Simulation summary

rutile WO2 (P42/mnm), (100) surface, 5.0 Å film / DFT-PBEsol / DOS within ~0.2 eV of E_F 0.518 states/eV per atom
WSeTe (P63mc), sheet, 1 layer / r²SCAN+rVV10 (remark: doubtful) / electron affinity χ 4.13 eV
MoP (P-6m2), (11-20) surface, 6.5 Å film / DFT (LDA) / DOS within ~0.2 eV of E_F 0.793 states/eV per atom
(0 1 0)-oriented AsFe2S2Sb surface (Pc), 17.4 Å thick / optB86b-vdW+U (remark: doubtful: it includes the strain energy of another functional's geometry) / E_surf 1.11 J/m^2
ordered InAs0.8Sb0.2 (Cm), neutral O interstitial defect, 30-atom cell, chemical potentials of the pure elements / DFT-PBEsol / E_f -1.03 eV
ILa5Sn3 (P63/mcm) / WC / DOS within ~0.4 eV of E_F 0.852 states/eV per atom
LiPdGa2 (Fm-3m), (110) surface, 8.8 Å film / rev-vdW-DF2 (remark: doubtful: it includes the strain energy of another functional's geometry) / E_surf 0.86 J/m^2
(11-20)-oriented hexagonal B2Ta surface, 9.3 Å thick / rev-vdW-DF2 / DOS within ~0.2 eV of E_F 0.282 states/eV per atom
wurtzite InP (P63mc), (10-10) surface, 14.4 Å film / DFT-PBEsol / calculated E_gap 0.92 eV; vs lab value: InP (P63mc): band gap = 1.42 eV (nanostructure, 300 K, photoluminescence)
CuTi2 (I4/mmm) / DFT-r2SCAN / ΔE_f -0.12 eV atom⁻¹; vs lab value: formation enthalpy = -24.6 kJ/mol (calorimetry)
sudburyite (PdSb), substitutional Cd impurity at the Sb site, 1 out of 16 / DFT-PBEsol / substitution energy 0.21 eV
ordered Zr0.5Ti0.5SiN2O (P1) / DFT-PBE / harmonic mean of the directional hole effective masses 1.875 m_0
O3Re (P6322), ε_biaxial = +1.5%, strain plane (0001) / PBE+U (remark: doubtful: the average over energy may be far from the value at the Fermi level itself, and can even change the other way) / DOS within ~0.4 eV of E_F 0.264 states/eV per atom
zeta-Fe2N-type CW2 / DFT-PBEsol / ΔE_f -0.09 eV atom⁻¹; vs lab value: CW2 (phase not stated): formation enthalpy = -6.3 kcal/mol, or -0.0911 eV/atom (298 K, combustion calorimetry)
V2WMoS8 (Pmm2) / DFT (LDA) (remark: doubtful: the average over energy may be far from the value at the Fermi level itself, and can even change the other way) / DOS within ~0.4 eV of E_F 0.461 states/eV per atom
FeKSe2 (C2), neutral Se-site vacancy, 32-atom supercell / r²SCAN+rVV10 / total spin moment m_s of the cell 0.000 μB / maximum local spin moment 3.364 μB
GeHfN8Si4 (I-4) / MACE-MPA-0 (machine-learned potential) / ΔE_f -0.88 eV atom⁻¹
Ba4SrAl9 (R3m) / PBE+D3 / DOS within ~0.4 eV of E_F 0.492 states/eV per atom
cubic CaF2, neutral Ca-site vacancy, 24-atom supercell, Ca-rich conditions / MACE-MPA-0 (machine-learned potential) / E_f 13.57 eV
AgCoGaO3 (Pmn21) / DFT-PBE / DOS within ~0.4 eV of E_F 0.468 states/eV per atom / spin polarisation of the electronic states near the Fermi level -86.53 % / maximum local spin moment 2.378 μB
AsGa (Cmc21), substitutional Ge impurity at the Ga site, (10-10)-oriented, in-plane biaxial strain of +1%, 1 of 16 sites doped / DFT-PBEsol / a 4.028 Å / unit cell dimension b 6.900 Å / lattice constant c 6.640 Å / average distance from the impurity site to the 4 nearest atoms 2.504 Å / ΔV_atom/V_atom 0.452 %
ordered Sn0.5Ge0.25Si0.25 (P3m1) / DFT-PBE / B_0 47 GPa
ordered Sc0.5Al0.5N (C2/m), neutral N-site vacancy (next to 2 Al and 4 Sc), 24-atom supercell / DFT-r2SCAN / calculated largest E_g near the Fermi energy 0.614 eV / calculated energy gap between occupied and unoccupied states 0.000 eV
ordered Al0.25Ga0.75N (P3m1), substitutional C impurity at the N site (site 4 of 4), 1 out of 16 / DFT-r2SCAN / a 3.163 Å / lattice constant c 10.35 Å / average distance from the impurity site to the 4 nearest atoms 1.958 Å / ΔV_atom/V_atom 0.702 %
2H-WS2 (P63/mmc), sheet, 3 layers / rev-vdW-DF2 / electron affinity χ 4.22 eV; vs lab value: WS2 (R3m): electron affinity = 3.62 eV (film, 1 layer, inverse photoemission with UPS)
(11-20)-oriented CGeSi2 surface (P3m1), 3.4 Å thick / DFT (LDA) / DOS within ~0.2 eV of E_F 0.111 states/eV per atom
NiIn2 (I4/mcm) / SevenNet-l3i5 (machine-learned potential) / B_0 82 GPa
Al3V3N8 (R3) / DFT (LDA) (remark: doubtful: it includes the strain energy of another functional's geometry) / ΔE_f -1.16 eV atom⁻¹
ordered AgBr0.5Cl0.5 (P-4m2) / DFT-r2SCAN / volumetric mass density 4.809 g/cm3 / mean nearest-neighbor separation 2.623 Å / mean separation ⟨d⟩ between bromine and its 4 closest neighbors 2.701 Å / mean separation ⟨d⟩ between chlorine and its 4 closest neighbors 2.598 Å
(1 1 0)-oriented rock-salt CdO surface, 6.8 Å thick / MACE-MPA-0 (machine-learned potential) / E_surf 1.08 J/m^2; vs lab value: CdO (Fm-3m): mean surface energy = 0.5 J/m² (rough surface enthalpy from heat of dissolution of powder, heat of solution calorimetry)
alpha-O8P2Sr3 (R-3m), neutral P-site vacancy, 52-atom supercell / DFT-r2SCAN / total spin moment m_s of the cell 0.999 μB / maximum local spin moment 0.240 μB
hcp Re (P63/mmc) / DFT-PBEsol / a 2.749 Å / lattice constant c 4.449 Å; vs lab value: a = 2.761, c = 4.458 Å (hexagonal)